DFT results

With DFT (PBEsol), we obtain for Bi4Se3Te3 [Pm] a lattice parameter a of 11.75 Å, a lattice constant b of 4.219 Å, a unit cell dimension c of 12.39 Å, a density of 7.867 g/cc, an average nearest-neighbor distance of 2.870 Å and a cell angle beta (conventional cell) of 90.88 degrees.
With r2SCAN meta-GGA, we obtain for BaHfGe2Cl [Cc] (+1.2% uniaxial strain along [100]) a lattice parameter a of 16.61 Å, a lattice constant b of 5.378 Å, a unit cell dimension c of 6.129 Å, a density of 6.174 g/cc, an average nearest-neighbor distance of 2.709 Å and a minimum distance from Cl to its nearest neighbors of 2.638 Å.
Calculations on ordered HfSn0.5Si0.5O4 [I-4m2] with DFT (PBE) yield a lattice parameter a of 6.747 Å, a unit cell dimension c of 6.417 Å, a density of 7.183 g/cc, an average nearest-neighbor distance of 1.852 Å, a minimum distance from Hf to its nearest neighbors of 2.067 Å and a distance from hafnium to the furthest atom in its first coordination sphere of 2.225 Å.
Calculations on LaIrGe3 [I4mm] with DFT (PBE) yield a lattice parameter a of 4.474 Å, a unit cell dimension c of 10.17 Å, a density of 8.954 g/cc, an average nearest-neighbor distance of 2.610 Å, a minimum distance from Ir to its nearest neighbors of 2.420 Å and a distance from iridium to the furthest atom in its first coordination sphere of 2.475 Å. In experiments on it, a = 4.434 Å (single crystal, 300 K, single-crystal X-ray diffraction).
Calculations on Mg5Co9P7 [P-6] (-1% [0001] uniaxial strain) with DFT (PBEsol) yield a lattice parameter a of 9.120 Å, a unit cell dimension c of 3.535 Å, a density of 5.666 g/cc, an average nearest-neighbor distance of 2.275 Å, a minimum distance from Mg to its nearest neighbors of 2.471 Å and a distance from magnesium to the furthest atom in its first coordination sphere of 3.162 Å.
With DFT (PBEsol), we obtain for Mn6ZnGeC2 [P4/mmm] a lattice parameter a of 3.755 Å, a unit cell dimension c of 7.580 Å, a density of 7.638 g/cc, an average nearest-neighbor distance of 2.033 Å, a minimum distance from Zn to its nearest neighbors of 2.655 Å and a distance from zinc to the furthest atom in its first coordination sphere of 2.736 Å.
Calculations on ordered Ga0.75Al0.25N [Pm] with DFT (PBEsol) yield a lattice parameter a of 5.141 Å, a lattice constant b of 3.164 Å, a unit cell dimension c of 5.477 Å, a density of 5.446 g/cc, an average nearest-neighbor distance of 1.918 Å and a cell angle beta (conventional cell) of 90.04 degrees.
Calculations on SrAl2HfO6 [Imm2] (ε_biax = -0.8% in the (001) plane) with DFT (PBE) yield a lattice parameter a of 5.334 Å, a lattice constant b of 7.449 Å, a unit cell dimension c of 5.273 Å, a density of 6.595 g/cc, an average nearest-neighbor distance of 1.964 Å and a minimum distance from Sr to its nearest neighbors of 2.315 Å.